First-principles data

At the r2SCAN meta-GGA level, rutile magnesium fluoride (No. 136) (remark: of the electrons alone, at long wavelengths) shows a refractive index of 1.40 and a Δn of 0.0125. When it is measured, the refractive index is 1.38 (at 500 nm) and the size of the birefringence is 0.012 (single crystal, at 589.3 nm).

At the PBE+D3 level, rhombohedral boron carbide (No. 166) (remark: of the electrons alone, at long wavelengths) shows a refractive index of 2.88 and a Δn of 0.292. As measured, it has a refractive index of 3.19 (at 18500 nm).

At the PBE+U level, Na2WO4 (Fd-3m) (remark: of the electrons alone, at long wavelengths) shows a refractive index of 1.67 and a Δn of 0.000. As measured, it has a refractive index of 1.679 (powder, at 589 nm, grain immersion).

According to r2SCAN0, ReO3-type scandium fluoride (remark: of the electrons alone, at long wavelengths) has a refractive index of 1.40 and a Δn of 0.000. In the lab, it shows a refractive index of 1.401 (at 589 nm).